Calculated properties

With PET-MAD-S 1.6 (machine-learned potential), we obtain for monoclinic Ge$_2$SiN$_4$ in No. 11 (+2% [001] uniaxial strain) a volume of 11.7 Å³ per atom.
Calculations on PbSi4 in I-4m2 with PBE yield a volume of 23.8 Å³ per atom.
With r2SCAN+D3(BJ), we obtain for tetragonal Sn$_5$CdO$_6$ in No. 99 a volume of 17.1 Å³ per atom.
With LDA, we obtain for cubic perovskite CsCdCl$_3$ (under biaxial strain of +3% in the (001) plane) a volume of 27.7 Å³ per atom. In the lab, unstrained CsCdCl3 (Pm-3m) shows a volume of 28.12 Å³/atom (diffraction).
With AM05, we obtain for PdCoNi2 in F-43m a volume of 11.7 Å³ per atom.
With PBEsol, we obtain for cubic PdHf$_2$ in No. 225 a volume of 21.6 Å³ per atom. In experiments on PdHf2 (I4/mmm), the volume is 19.48 Å³/atom (diffraction).
With SevenNet-l3i5 (machine-learned potential), we obtain for orthorhombic HfNb$_3$O$_8$ in No. 71 (at 6 GPa) a volume of 12.1 Å³ per atom.
Calculations on tetragonal HfSnSi$_2$O$_8$ in No. 119 (under biaxial strain of -3.6% in the (001) plane) with PBEsol yield a volume of 10.2 Å³ per atom.
Calculations on tetragonal FePt$_3$ in No. 123 (at 6 GPa) with PBEsol yield a volume of 14.0 Å³ per atom. In the lab, FePt3 (Pm-3m) at ambient pressure shows a volume of 14.42 Å³/atom (diffraction).
Calculations on trigonal GaAlN$_2$ in No. 156 (under biaxial strain of +1% in the (11-20) plane) with PBE yield a volume of 11.6 Å³ per atom.
Calculations on wurtzite AlSb in P63mc with PBEsol yield a volume of 29.3 Å³ per atom. As measured, AlSb (F-43m) has a volume of 28.86 Å³/atom (diffraction).
Calculations on cubic In in No. 225 with PBEsol yield a volume of 25.5 Å³ per atom. Measurements on In (I4/mmm) find a volume of 25.49 Å³/atom (diffraction).